Crystal	Space group	Case	Functional	Remark	Result	observed
tetragonal AlNaSe2	I4/mcm, #140	-	DFT (LDA)	-	calculated band gap 1.94 eV	-
trigonal Al2SrH2 (11-20)	P-3m1, #164	11.3 Å film	hybrid DFT (HSE06)	-	work function 3.85 eV	-
monoclinic Ni7Pt2Co2	C2/m, #12	-	EAM (force field)	without LO-TO splitting	top optical phonon 300 cm⁻¹	-
monoclinic CuH6N2Br	C2/c, #15	Pb_Cu, 1 in 4	PBEsol+D3(BJ)	-	net spin moment of the cell 0.998 μB; largest spin moment on one atom 0.370 μB	-
tetragonal ordered In0.8Ga0.2As	I-4, #82	-	DFT-PBEsol	-	shear modulus (Hill average) 28.80 GPa; Young's modulus (Hill average) 74.15 GPa; elastic constant C11 90.19 GPa; elastic constant C12 38.53 GPa; elastic constant C13 45.35 GPa; elastic constant C33 83.66 GPa	-
cubic NiLuLiGe	F-43m, #216	neutral Va_Lu, 32-atom cell	hybrid DFT (HSE06)	-	calculated widest gap near the Fermi level 0.230 eV; calculated gap between filled and empty levels 0.000 eV	-
tetragonal Pb5SSe2Te2 (010)	I4mm, #107	9.3 Å film	HISS	-	electron affinity 3.63 eV	-
chalcopyrite zinc germanium arsenide	-	-	MACE-MPA-0 (machine-learned potential)	-	volume 23.5 Å³ per atom	volume 22.40 Å³/atom (diffraction)
tetragonal NiLaGe3	I4mm, #107	Sb_Ge (5-fold site), 1 in 15	DFT-PBEsol	-	density of states within about 0.4 eV of the Fermi level 0.308 states/eV per atom	-
trigonal AlMn2O6	P-31m, #162	-	DFT-PBEsol	-	net moment 0.56 μB per atom	-
rhombohedral B5P2AsSb2	R3m, #160	-	DFT-PBEsol	-	calculated smallest direct gap 1.334 eV	-
tetragonal Nb5SiAs2 (101)	I4/mcm, #140	11.4 Å film	hybrid DFT (HSE06)	-	density of states within about 0.2 eV of the Fermi level 0.408 states/eV per atom	-
cubic RbCs2AsF6 (110)	Fm-3m, #225	13.3 Å film	DFT (r2SCAN)	-	electron affinity 0.68 eV	-
tetragonal SnGaPt2Ca (101)	P4/nmm, #129	7.9 Å film	hybrid DFT (HSE06)	doubtful: it includes the strain energy of another functional's geometry	surface energy 0.90 J/m²	-
rhombohedral ordered AlP0.5As0.5	R3, #146	Zn_Al (site 3 of 4), 1 in 16	hybrid DFT (HSE06)	doubtful: it includes the strain energy of another functional's geometry	substitution energy 1.33 eV	-
tetragonal InNbZr2 (110)	P4/mmm, #123	5.0 Å film	HSE12s+SOC	-	calculated band gap 0.00 eV	-
tetragonal cobalt distannide	I4/mcm, #140	Sb_Sn, 1 in 16	DFT (LDA)	doubtful: it includes the strain energy of another functional's geometry	substitution energy 0.21 eV	-
monoclinic Al7Ti3 (110)	C2/m, #12	7.5 Å film	DFT (r2SCAN)	-	surface energy 1.85 J/m²	-
SnFr2I4	-	(100) film, about 12 Å thick (on the ordered crystal's own axes), with Cl for the outermost I	DFT-PBEsol	-	ionization potential 4.65 eV	-
cubic RuSr2H6	Fm-3m, #225	-	HISS+SOC	-	calculated band gap 4.24 eV	-
monoclinic GeBiSbSe4	Pm, #6	-	SCAN+rVV10	doubtful: it includes the strain energy of another functional's geometry	energy of formation -0.23 eV per atom	-
monoclinic Ir3Se2Te4 (100)	C2/m, #12	9.7 Å film	hybrid DFT (HSE06)	-	calculated band gap 0.00 eV	-
BaPdZn2	Cmcm	(001) surface, 3.8 Å film	hybrid DFT (HSE06)	-	work function 3.37 eV	-
cadmium tin phosphide chalcopyrite	-	Hg_Cd, 1 in 8	hybrid DFT (HSE06)	-	substitution energy 0.57 eV	-
Sc5SiTe5	P-1	P substituting for Te (site 3 of 3), 1 in 15	DFT (r2SCAN)	-	density of states within about 0.4 eV of the Fermi level 0.251 states/eV per atom	-
Cu2ZnSnS4	I-4	Zr substituting for Cu (site 1 of 2), 1 in 8	DFT (r2SCAN)	-	lattice constant a 5.484 Å; lattice constant c 11.04 Å; mean distance from the doped site to its 4 nearest neighbours 2.444 Å; change in volume per atom 4.705 %	-
Tl4Cr2F2I3Cl3	C2	-	HISS	-	net moment 0.57 μB per atom	-
MgHf2O5	Cmcm	-	HSE06+BSE	-	binding energy of the lowest direct exciton 0.714 eV; refractive index at 589 nm with excitons 1.957	-
trigonal Al2Fe7	P-3m1, #164	neutral Va_Al, 36-atom cell	HISS	-	density of states within about 0.4 eV of the Fermi level 0.268 states/eV per atom; spin polarisation near the Fermi level -10.04 %; net spin moment of the cell 75.48 μB; largest spin moment on one atom 3.162 μB	-
tetragonal Ta2HfSi2	P4/mbm, #127	-	DFT (r2SCAN)	-	energy of formation -0.69 eV per atom	-
Cu5Ge	C2/m	(100) surface, 3.8 Å film	hybrid DFT (HSE06)	-	density of states within about 0.2 eV of the Fermi level 0.229 states/eV per atom	-
orthorhombic Au3Y2La3 (010)	Immm, #71	8.0 Å film	optPBE-vdW	doubtful: it includes the strain energy of another functional's geometry	surface energy 0.90 J/m²	-